DFT results

Sc3Au2CuZn3 (P-62m), (10-10) surface, 18.2 Å film / DFT-LDA / near-Fermi-level density of states (DOS, window half-width ≈ 0.2 eV) 0.790 states/eV per atom
Ba2Mg4In3Ga (C222), Sn substituting for In (4-fold site), 1 in 9 / r²SCAN / substitution energy E_sub -0.36 eV
tetragonal ZnPd3Mg2 (P4/mmm) / PET-OMat-S (machine-learned potential) (remark: without LO-TO splitting) / highest optical phonon frequency at Γ 278 cm^-1
orthorhombic Ir2ZrSi(001) surface (Cmcm), 3.4 Å film / r2SCAN+SOC / work function φ 4.30 eV
Hf2SnS6 (P-31m), sheet, 3 layers / HSE06+D3 / calculated E_g^dir 2.011 eV
orthorhombic MgCa2Se3 (Immm) / GW (G0W0 from r2SCAN) / calculated widest band gap in the vicinity of the Fermi level 3.845 eV / calculated HOMO-LUMO gap 3.845 eV
CsCl-type CoSi, Ga_Si, 1 in 16 / PBEsol+DMFT / highest long-lived on-site d-electron moment in the paramagnetic (PM) phase 0.266 Bohr magnetons / max. instantaneous d moment 1.321 Bohr magnetons
Ag7Cu2 (R-3), (0001) surface, 13.6 Å film / vdW-DF2 / near-Fermi-level density of states (DOS, window half-width ≈ 0.2 eV) 0.293 states/eV per atom
rhombohedral Fe3Ti2Sb2(11-20) surface (R3m), 6.3 Å film / HSE (remark: doubtful: it includes the strain energy of another functional's geometry) / surface energy per unit area 2.12 J m-2
cubic AlLa3O (Pm-3m), neutral V_La, 40-atom cell / r²SCAN / average displacement of first-nearest-neighbor atoms away from the defect site -0.001 angstrom / maximum change in position of a host atom 0.145 angstrom
trigonal InPdPtY (P-3m1), neutral Y_In (next to 6 Pd), 32-atom cell, from the pure elements / r²SCAN / E_form 0.05 eV
monoclinic Al4Ta2Ti8C5Cl (Cm), far pair / GGA-PBEsol / near-Fermi-level density of states (DOS, window half-width ≈ 0.4 eV) 0.423 states/eV per atom
trigonal Nb3Si5C8 (P3m1), Sb_Si (site 5 of 5), 20% Sb / r²SCAN / near-Fermi-level density of states (DOS, window half-width ≈ 0.4 eV) 0.284 states/eV per atom
orthorhombic TiZrHf2O8 (Imm2) / GGA-PBEsol / average bond length from Zr to its 6 closest atoms 2.088 angstrom
BaMg2Sn2 (P4/nmm), (100) surface, 9.7 Å film / DFT-LDA (remark: doubtful: it includes the strain energy of another functional's geometry) / surface energy per unit area 0.76 J m-2
SnSi7 (P21/m), In substituting for Sn, 1 in 8 / LAK / near-Fermi-level density of states (DOS, window half-width ≈ 0.4 eV) 0.133 states/eV per atom
tetragonal AlPt4Mg2Si3 (P-4m2), neutral V_Al, 40-atom cell / HSE / near-Fermi-level density of states (DOS, window half-width ≈ 0.4 eV) 0.332 states/eV per atom
monoclinic Hf8CN7 (P2/m), neutral N_i, 32-atom cell / r2SCAN-L / near-Fermi-level density of states (DOS, window half-width ≈ 0.4 eV) 0.221 states/eV per atom
NiTeO4 (P21/c), S substituting for O (next to 2 Ni and 1 Te), 1 in 24 / GGA-PBEsol / total spin moment m_s of the cell 0.074 Bohr magnetons / maximum spin magnetic moment on a single atom 1.439 Bohr magnetons
monoclinic In2ScN3 (Cc), Mg_In (site 2 of 2), 1 in 12 / GGA-PBEsol / substitution energy E_sub 0.17 eV
tetragonal MoNb3 (P4/mmm), neutral V_Mo, 32-atom cell / HSE / near-Fermi-level density of states (DOS, window half-width ≈ 0.4 eV) 0.951 states/eV per atom
HfZrCSi (P4/mmm), (110) surface, 7.5 Å film / r²SCAN (remark: doubtful) / work function φ 4.68 eV
monoclinic PbK2SSe(010) surface (P21/m), 10.8 Å film / r2SCAN+rVV10 / electron affinity 2.38 eV
Sc2Ag2C (R-3m), (11-20) surface, 9.7 Å film / r²SCAN / near-Fermi-level density of states (DOS, window half-width ≈ 0.2 eV) 0.477 states/eV per atom
tetragonal GeTe3 (P4/mmm) / GGA-PBEsol / near-Fermi-level density of states (DOS, window half-width ≈ 0.4 eV) 0.414 states/eV per atom
orthorhombic Pb2SeTe (Pmm2), S_Se, 1 in 8 / HSE / calculated widest band gap in the vicinity of the Fermi level 0.871 eV / calculated HOMO-LUMO gap 0.871 eV; vs experimental value: undoped PbSe0.5Te0.5 (alloy, Fm-3m): band gap 0.3 eV (300 K, optical gap)
Ga6AlN7 (R3m), Si substituting for N (site 1 of 7), 14.3% Si / r²SCAN / calculated HOMO-LUMO gap 0.000 eV
orthorhombic Ti4MgN5(010) surface (Immm), 4.2 Å film / EV93 / work function φ 2.03 eV
orthorhombic Pd3Pt4 (Immm), neutral V_Pd (next to 2 Pd and 10 Pt), 35-atom cell, Pd-rich / r2SCAN+SOC (remark: doubtful: it includes the strain energy of another functional's geometry) / E_form 1.06 eV
Mg2RuSn (P63/mmc) / HSE / near-Fermi-level density of states (DOS, window half-width ≈ 0.2 eV) 0.491 states/eV per atom
rhombohedral GaInAs2(11-20) surface (R-3m), 9.6 Å film / r2SCAN+SOC (remark: doubtful: it includes the strain energy of another functional's geometry) / surface energy per unit area 0.30 J m-2
rhombohedral Tl3TeO3F3 (R3), Zn_Tl (next to 3 F and 3 O), 1 in 9 / DD-r2SCANH (remark: doubtful) / calculated widest band gap in the vicinity of the Fermi level 2.164 eV